formula & space group & case & measured & method & remark & result \\
\hline
Rb2SrSn2S4 & C2/m & +2% biaxial strain in the (001) plane & - & GW (G0W0 from HSE06) & - & computed smallest direct gap 2.101 eV \\
Ge3Si13 & R3m & on the lattice of Sn3Si13 & - & HSE06 & - & computed smallest direct gap 1.616 eV \\
TaNb2VO10 & Cm & at 8 GPa & - & PBEsol & - & computed smallest direct gap 1.519 eV \\
wurtzite InN & P63mc & +1.5% biaxial strain in the (0001) plane & unstrained InN (P63mc): band gap 0.7 eV (photoluminescence) & SCAN & doubtful: the gap is so narrow that the bands may be crossed or inverted & computed smallest direct gap 0.063 eV \\
Pb7STe6 & C2/m & +1% biaxial strain in the (001) plane, other dimensions held & - & PBEsol & - & computed smallest direct gap 0.556 eV \\
C2H8CaN2O4Te2 & P21/c & at 8 GPa & - & revM11 & - & computed smallest direct gap 9.045 eV \\
ZnNbVO6 & Cm & +2% uniaxial strain along [100], other dimensions held & - & HSE06 & - & computed smallest direct gap 4.084 eV; strain-induced change in total energy 2.422 meV per atom; uniaxial stress (tension positive) 3.341 GPa \\
PtPbH6 & R-3m & - & - & HSE06 & - & computed smallest direct gap 3.871 eV \\
1T-tin diselenide & P-3m1 & - & smallest direct gap 1.62 eV (optical measurement) & rev-vdW-DF2 & - & computed smallest direct gap 0.680 eV \\
CH3Cl3Sn & Pnma & +3.6% shear strain between [001] and [010] & - & r²SCANh & - & computed smallest direct gap 5.032 eV \\
Na2Cd2AsP & P-4m2 & - & - & HSE06 & - & computed smallest direct gap 0.540 eV; reciprocal of the direction-averaged inverse hole effective mass 0.112 mₑ \\
YRhH6 & R-3m & -3% uniaxial strain along [0001], other dimensions held & - & PBE0 & - & computed smallest direct gap 3.734 eV \\
Ca2ScAgTe4 & P2/m & - & - & r²SCAN0 & - & computed smallest direct gap 2.184 eV \\
ZnAl4As4Se & R3m & - & - & MS2 & - & computed smallest direct gap 2.116 eV \\
InGaAlSb3 & Cm & - & - & TPSSh & doubtful: the k-mesh, or the interpolation on it, may be too coarse & computed smallest direct gap 0.933 eV \\
lithium bismuthate & R3c & on the lattice of LiNbO3 & unstrained LiBiO3 (Pccn): optical gap 1.8 eV (diffuse reflectance) & RS-DDH & - & computed smallest direct gap 2.372 eV \\
Ga2SeS & P21/m & - & - & r²SCANh & - & computed smallest direct gap 2.237 eV \\
RuAsTe & P21 & - & - & LDA & - & computed smallest direct gap 0.957 eV \\
C2HgN2 & I-42d & - & - & MN12-SX & - & computed smallest direct gap 6.584 eV \\
zinc-blende cadmium telluride & F-43m & - & band gap 1.5 eV (zinc blende) & HSE06 & - & computed smallest direct gap 1.505 eV \\
Rb2KAu3Bi2 & R-3m & +3% shear strain between [0001] and [11-20] & - & MS0 & - & computed smallest direct gap 1.296 eV \\
C9H5N & P-1 & at 1 GPa & - & HISS & - & computed smallest direct gap 4.201 eV \\
AlB4N3P2 & R3m & - & - & GW (G0W0 from HSE06) & - & computed smallest direct gap 2.804 eV; median optical transition energy 9.213 eV \\
Ga3Al5N8 & P1 & P1 order with 58% unlike pairs & - & PBE0@PBE & - & computed smallest direct gap 5.331 eV \\